r²SCAN gives rhombohedral Ba6Ca6Mg(CO3)13 (R3) a volume of 12.9 Å³/atom. r²SCAN gives monoclinic AgMnPtO6 (C2/c) a volume of 11.1 Å³/atom. r²SCAN predicts that Ba3Ag2N (C2/c) has a volume of 34.1 Å³/atom. r²SCAN+U gives monoclinic UPuO5 (C2/c) a volume of 16.1 Å³/atom. r²SCAN gives cubic PdCuZn2 (Fm-3m) a volume of 13.3 Å³/atom. r²SCAN+U gives MgCrV(PO4)2(OH)2 (P-1) a volume of 10.3 Å³/atom. r²SCAN+rVV10 predicts that monoclinic C14H20N2O4 (C2/c) has a volume of 8.1 Å³/atom. r²SCAN gives orthorhombic TaMo7 (Immm) a volume of 15.9 Å³/atom. r²SCAN+rVV10 gives Y2Te3 (P-1) a volume of 35.0 Å³/atom. r²SCAN+rVV10 predicts that monoclinic Rb2CaPaS4 (P2/m) has a volume of 28.1 Å³/atom. r²SCAN predicts that HoErO2(CN2) (P3m1) has a volume of 13.5 Å³/atom. r²SCAN predicts that Rb2LiInF6 (Fm-3m) has a volume of 14.7 Å³/atom. r²SCAN gives monoclinic RbFeNbS3 (P21/m) a volume of 21.9 Å³/atom. r²SCAN gives PdF3 (P321) a volume of 14.2 Å³/atom. Experiment gives it a volume of 13.03 Å³/atom (diffraction). r²SCAN predicts that HoIrSn (P-62m) has a volume of 20.7 Å³/atom. r²SCAN predicts that monoclinic Au5In2Sn2 (C2/m) has a volume of 21.4 Å³/atom.